| Crystal | Symmetry | System | Theory | Remark | Result | experiment |
|---|---|---|---|---|---|---|
| NiSi (0 0 1) surface | Pmmn | d$_{slab}$ = 14.0 Å | DFT (r2SCAN) | - | D(E) averaged from about 0.2 eV below to about 0.2 eV above E$_{F}$ 0.379 states/eV per atom | - |
| TiRuO$_{4}$ (0 1 0) surface | Cmmm | d$_{slab}$ = 9.9 Å | hybrid DFT (HSE06) | - | magnetization M 0.33 μB per atom | - |
| VSn$_{3}$O$_{8}$ | Immm | - | DFT (PBE) | doubtful | effective mass of electrons 2.95 mₑ | - |
| ordered GeS$_{0.2}$Se$_{0.2}$Te$_{0.6}$ | Cm | - | PBE0@PBE | - | calculated lowest direct band-gap energy E$_{dir}$ 1.491 eV | - |
| cubic CdS (1 1 0) surface | F$\bar{4}$3m | d$_{slab}$ = 16.8 Å | PW91 | - | calculated lowest direct band-gap energy E$_{dir}$ 1.359 eV | bulk CdS (sphalerite, F-43m): band gap 2.4 eV |
| β-ZrSi | - | O$_\text{i}^{0}$ center, 24-atom supercell | DFT-LDA | - | D(E) averaged from about 0.4 eV below to about 0.4 eV above E$_{F}$ 0.362 states/eV per atom | - |
| NiO | R$\bar{3}$m | v$_\text{O}^{0}$ center, 28-atom supercell | DFT (PBEsol) | - | average outward displacement of the defect's nearest neighbors -0.124 Å; maximum host-atom displacement 0.129 Å | - |
| VNiF (11$\bar{2}$0) surface | R3m | d$_{slab}$ = 3.9 Å | DFT-LDA | - | D(E) averaged from about 0.2 eV below to about 0.2 eV above E$_{F}$ 1.331 states/eV per atom | - |
| CuPt-ordered In$_{0.5}$Al$_{0.5}$P (11$\bar{2}$0) surface | - | d$_{slab}$ = 6.1 Å | optB88-vdW | - | calculated energy band gap 0.69 eV | In0.5Al0.5P (alloy, F-43m): smallest direct gap 2.69 eV (film, 5 K) |
| ordered Sc$_{0.5}$Al$_{0.5}$N | C2/m | v$_\text{Al}^{0}$ center (site 2 of 2), 24-atom cell, chemical potentials of the pure elements | PET-OMAD-S (machine-learned potential) | - | defect formation enthalpy ΔH$_{f}$ 8.02 eV | - |
| MoO3-II | P21/m | sheet, 2 layers | HSE06@PBE | - | CBM depth below vacuum 6.29 eV | MoO3 (Pnma): electron affinity 6.4 eV |
| ordered Ge$_{1.5}$Si$_{1.5}$N$_{4}$ | Pm | v$_\text{Si}^{0}$ center (site 2 of 3), 28-atom supercell | DFT (PBEsol) | doubtful: the moment doesn't fit the electron count, so bands are partly filled on this k-mesh | net spin magnetization integrated over the cell 3.152 μB; largest local magnetic moment (spin contribution) 0.624 μB | - |